compound; space group; case; functional; remark; cell volume per atom [A^3/atom]; experiment
In3GaAs2Sb2; Fmm2; -; DFT (LDA); -; 29.1; -
gallium hydride Ga₅H₉; I4mm; -; r²SCAN+D3(BJ); doubtful: two programs disagree under rev-vdW-DF2; 16.0; -
Rb₂Al₂Se₃S; P1; pressure: 1 GPa; hybrid DFT (HSE06); -; 30.0; -
Ti-Pt-Bi compound Ti₃Pt₄Bi₄; I-42m; biaxial ε∥ = -2%, (100) plane; DFT (r2SCAN); -; 22.5; -
hexagonal Mg₂Ni; P6₂22; -; DFT-PBEsol; -; 16.6; volume = 17.25 Å³/atom (diffraction)
Mo₁₀B₄AsP; I422; -; DFT (r2SCAN); -; 12.6; -
VS₂H; R3m; +1% [1-100] uniaxial strain; HSE06+D3; -; 13.1; -
C4H10F4GeS2; P21/c; -; HSE06+D3(BJ); -; 10.2; volume = 10.28 Å³/atom (120 K, diffraction)
hexagonal diamond Si; -; biaxial ε∥ = -3.6%, (11-20) plane; DFT-PBEsol; -; 19.1; unstrained Si (Fd-3m): volume = 20.02 Å³/atom (298 K, diffraction)
indium aluminum gallium sulfide In₂AlGaS₄; C2; pressure: 2 GPa; DFT-PBEsol; -; 21.4; -
Mg-Zn compound Mg₇Zn; P-6m2; -0.5% [1-100] uniaxial strain; SevenNet-0 (machine-learned potential); -; 21.7; -
C9H8ClNO3; P-1; at 6 GPa; r²SCAN+D3(BJ); doubtful: the cell isn't fully relaxed; 8.3; C9H8ClNO3 (P-1) at ambient pressure: volume = 10.76 Å³/atom (120 K, diffraction)
V-Co compound V₃Co; Pm-3n; biaxial ε∥ = +2%, (110) plane; DFT (r2SCAN); -; 12.6; -
CrSi2; P4/mmm; -; MACE-MPA-0 (machine-learned potential); not the ground state; 13.6; CrSi2 (P6422): volume = 12.02 Å³/atom (diffraction)
Ti-Ta-Mo compound Ti₂TaMo; P4/mmm; -; EAM (force field); -; 17.0; -
C₄N₅O₃; P-1; pressure: 4.5 GPa; vdW-DF3-opt2; -; 9.8; -